First-principles data

| formula | space group | case | method | remark | result | expt. |
|---|---|---|---|---|---|---|
| Ge2SSe | P21/m | - | rev-vdW-DF2 | - | length of lattice vector a 4.353 Å; b 3.794 Å; cell parameter along the c axis 10.79 Å; ρ 4.776 g/cc; ⟨dNN⟩ 2.493 Å; lattice parameter β (conventional cell) 90.50 deg | - |
| V2CaP2O10 | Fdd2 | - | PBE+U | - | highest spin magnetic moment among all atomic sites 1.090 μ_B | ordered moment 0.9 μB (powder, for V, 1.8 K, saturation magnetization per V) |
| PbZrBa2O6 | Fm-3m | lattice parameters set to Ba2ZrTiO6 values | PBE | - | εs 27.0 | - |
| CuO | Cmce | +2.4% biaxial strain in the (001) plane | r2SCAN+rVV10 | - | length of lattice vector a 4.001 Å; b 5.321 Å; cell parameter along the c axis 7.718 Å; ρ 6.431 g/cc; ⟨dNN⟩ 1.933 Å; d_min(O–first shell) 1.933 Å | unstrained CuO (monoclinic, C2/c): density 6.4 g/cm³ (298 K) |
| Bi2AlGa | R3m | - | PBEsol | doubtful | density of states N(E) averaged over approximately EF ± 0.2 eV 0.051 states/eV per atom | - |
| Sc2Se2Te | - | sheet | LDA | doubtful | EA 5.27 eV | - |
| NiCoPd2 | P3m1 | - | EAM (force field) | - | stiffness matrix element C44 43.49 GPa; ν (Hill average) 0.357; longitudinal sound velocity vl (polycrystalline) 4.766 km/s; isotropic aggregate VS 2.247 km/s; elastic Debye temperature θD 318.9 K | - |
| HfVSSe3 | P3m1 | - | PBE+D3(BJ) | - | density of states N(E) averaged over approximately EF ± 0.2 eV 0.311 states/eV per atom; near-EF spin polarization 63.34 %; highest spin magnetic moment among all atomic sites 1.139 μ_B | - |
| MnS | R-3m | (0001) in-plane biaxial strain of -3.6% | PBEsol | - | net magnetic moment μ 0.00 μB per atom | - |
| PtTiSi2 | Pmma | - | r2SCAN | - | density of states N(E) averaged over approximately EF ± 0.2 eV 0.455 states/eV per atom | - |
| Sn2Cs2Br3I3 | Pmmm | (001) in-plane biaxial strain of +0.75% | PBE | - | longest Cs–X distance (X = first-shell neighbor) 4.521 Å; out-of-plane strain ε⊥ for the (001) orientation -0.221 % | - |
| Mn2ReCSn | P4/mmm | - | PBEsol | - | net magnetic moment μ 0.53 μB per atom | - |